Calculated properties

At the DFT-PBE level, ZnSe shows a cell volume per atom of 23 A^3/atom. Measurements on ZnSe (F-43m) find a volume of 22.55 Å³/atom (diffraction).